NaLiCl2 (R-3m), (11-20) surface, 5.6 Å film by DFT (r2SCAN) -> surface formation energy 0.38 J m-2
PdSSe (P2₁/c) by PET-MAD-S 1.6 (machine-learned potential) (remark: doubtful: it relaxed to a cell whose proportions differ from the given one's by over 8%) -> min. optical phonon freq. at Γ (imag. as negative) 19.63 cm⁻¹
Al₄GaInP₆ (P3m1) by DFT (PBE) (remark: doubtful: it includes the strain energy of another functional's geometry) -> energy of mixing ΔE_mix (reference states: GaAl₂P₃ and InAl₂P₃, both in space group P3m1) 3.848 meV/atom
CaO₅Ti₂ (Pmmn), (0 1 0) surface plane, 5.9 Å thick film by DFT (PBE) -> EA 3.45 eV
MoS₃Se₃W₂ (Cm) by PBE+D3(BJ) -> harmonic average of the effective mass of holes over crystal directions 0.751 m_e
S₄SnV (P2/m), 2D slab, 2 monolayers by PBE+D3(BJ) -> density of electronic states g(E) within roughly 0.2 eV on either side of the Fermi level 0.375 states/eV per atom, electron spin polarization in an energy window around EF 70.82 %, largest local spin magnetic moment μ_spin 0.830 μ_B
Al, (311) film, about 11 Å thick by DFT (PBE) -> density of electronic states g(E) within roughly 0.2 eV on either side of the Fermi level 0.425 states/eV per atom
wurtzite indium(III) arsenide, (101̄0) surface plane, 14.9 Å thick film by vdW-DF-cx (remark: doubtful: it includes the strain energy of another functional's geometry) -> surface formation energy 0.55 J m-2 [experiment: InAs (F-43m): surface energy 0.43 J/m² (single crystal, (110) face, indentation)]
Fe2VN3 (P3m1), neutral C interstitial, 24-atom cell by DFT (LDA) (remark: doubtful) -> density of electronic states g(E) within roughly 0.4 eV on either side of the Fermi level 0.603 states/eV per atom
ε-iron monosilicide (P2₁3), (0 0 1) surface plane, 4.4 Å thick film by DFT (PBEsol) -> surface formation energy 2.50 J m-2
Ge₃SiSn₂ (Cm), (0 1 0) surface plane, slab thickness 8.4 Å, H-passivated by PBEsol+D3(BJ) -> ionization energy 4.49 eV
N₂TiZr (Pmmn), (1 0 0) surface plane, 9.3 Å thick film by DFT (PBE) -> work function Φ 3.53 eV
LaYO₃ (lanthanum yttriate) (P3m1), (112̄0) surface plane, 7.6 Å thick film by DFT (r2SCAN) (remark: doubtful: it includes the strain energy of another functional's geometry) -> surface formation energy 1.21 J m-2
spinel disodium tungstate by LAK -> formation energy -2.44 eV/atom [experiment: formation enthalpy -1545 kJ/mol (reaction calorimetry)]
TaWMoP3 (Amm2) by DFT (PBEsol) -> density of electronic states g(E) within roughly 0.4 eV on either side of the Fermi level 0.403 states/eV per atom
Pt₃S₈Sn (P3̄m1), 2D slab, 1-layer slab by PBE+D3(BJ) -> harmonic average of the effective mass of holes over crystal directions 0.659 m_e
Al₂AsP (P4̄m2) by DFT (PBE) -> volume 22.2 Å³/atom
BeO₂Zn (I4̄2d), (1 1 0) surface plane, 6.1 Å thick film by DFT (PBE) -> surface formation energy 1.02 J m-2
HfO₂ (hafnium dioxide), (001)-oriented slab, with a thickness of about 10 Å by DFT (PBEsol) -> ionization energy 5.92 eV
CsCl-type LaHg (Pm-3m), (110) surface, 8.3 Å film by DFT (PBE) -> surface formation energy 0.66 J m-2
Si₆Ta₂W (C222), (0 0 1) surface plane, 6.6 Å thick film by PET-OMAD-S (machine-learned potential) -> surface formation energy 2.24 J m-2
AlInN₂ (P3m1), (112̄0) surface plane, 6.7 Å thick film by DFT (PBE) -> EA 4.30 eV
TaMoCN (P3m1), W substituting for Ta (next to 6 C), 1 in 8 by SevenNet-l3i5 (machine-learned potential) -> energy of substitution 0.39 eV
Ge₃Si₂Sn (I4̄m2) by GLLB-SC -> calculated bandgap energy 0.46 eV